First-principles data

When InGaO3 (space group R3c) (+0.8% biaxial strain in the (0001) plane) is calculated with PET-MAD-S 1.6 (machine-learned potential), the cell volume per atom is 11.1 Å³/atom. When unstrained InGaO3 (P63/mmc) is measured, the volume is 11.42 Å³/atom (diffraction).
When SnGe (space group P63mc) is calculated with PBE (remark: without LO-TO splitting), the top zone-centre optical mode is 223 cm-1.
When Mg3SeTe2 (space group Imm2) is calculated with PBEsol, the a-axis lattice constant is 4.441 Å, the b-axis length is 13.32 Å, the c is 6.245 Å, the ρ is 3.660 g/cm3, the mean distance to the closest neighbouring atom is 2.648 Å and the shortest Mg–neighbor distance in the first coordination shell is 2.577 Å.
When CuRb4PBr3 (space group P-6m2) is calculated with PBE, the net magnetization is 0.01 μB/atom.
When Pt2Ni2SiGe3 (space group Pm) (-1.5% biaxial strain in the (010) plane) is calculated with SevenNet-0 (machine-learned potential), the cell volume per atom is 14.8 Å³/atom.
We ran PBE on NbTa2SbO10 (space group Amm2) and found that its ΔHf is -2.33 eV/atom.
When B2NP (space group R3m) (+1.6% uniaxial strain along [0001]) is calculated with PBEsol, the lowest optical phonon frequency at Γ (imaginary shown as negative) is 293.9 cm-1.
We ran PET-OMat-S (machine-learned potential) on Au2P3 (space group C2/m) (+1.5% uniaxial strain along [001]) and found that its energy difference ΔE with respect to the unstrained lattice is 0.853 meV per atom and its uniaxial stress (+ tensile, − compressive) is 0.979 GPa.
We ran PBEsol+D3 on a 2D sheet of Al4TeSe2S (+4% uniaxial strain in its plane, at right angles to a shortest lattice vector) and found that its hole effective mass (harmonic mean over directions) is 0.229 m_e, its energy difference ΔE with respect to the unstrained lattice is 9.354 meV per atom and its uniaxial stress (tension positive) is 2.528 N/m.
When SnGe2SiO8 (space group Pmmm) is calculated with PBE, the cell volume per atom is 10.0 Å³/atom.
When Ga4TeSe3 (space group P3m1) (-2.4% uniaxial strain along [11-20]) is calculated with PBE+D3(BJ), the a-axis lattice constant is 3.850 Å, the c is 16.19 Å, the ρ is 5.218 g/cm3, the mean distance to the closest neighbouring atom is 2.484 Å, the shortest Ga–neighbor distance in the first coordination shell is 2.443 Å and the distance from Ga to its farthest first-shell neighbor is 2.618 Å.
When SnPdNiAu (space group P3m1) is calculated with PBEsol, the a-axis lattice constant is 3.989 Å, the c is 5.133 Å, the ρ is 11.29 g/cm3, the mean distance to the closest neighbouring atom is 2.507 Å, the shortest Ni–neighbor distance in the first coordination shell is 2.492 Å and the distance from Ni to its farthest first-shell neighbor is 2.601 Å.
When B2 RhMn (-1% biaxial strain in the (001) plane) is calculated with PBEsol, the density of states N(E) averaged over approximately EF ± 0.2 eV is 0.779 states/eV per atom, the near-EF spin polarization is 75.60 %, the highest spin magnetic moment among all atomic sites is 3.365 μ_B, the energy difference ΔE with respect to the unstrained lattice is 2.255 meV per atom and the mean in-plane stress (negative in compression) is -2.594 GPa. As measured, unstrained RhMn (tetragonal CuAu (L1_0) type, P4/mmm) has an ordered moment of 2.3 μB (for Mn, 77 K, neutron diffraction).
We ran PBEsol on MnHgS2 (space group P3m1) and found that its density of states N(E) averaged over approximately EF ± 0.2 eV is 0.040 states/eV per atom, its near-EF spin polarization is 37.14 % and its highest spin magnetic moment among all atomic sites is 4.324 μ_B.
When Cd2STe (space group P3m1) (+1% biaxial strain in the (0001) plane) is calculated with B3LYP, the calculated Eg is 1.14 eV.
When ZnTe (-4.5% uniaxial strain along [110]) is calculated with r²SCAN, the cell volume per atom is 27.9 Å³/atom. As measured, unstrained ZnTe (F-43m) has a volume of 28.08 Å³/atom (diffraction).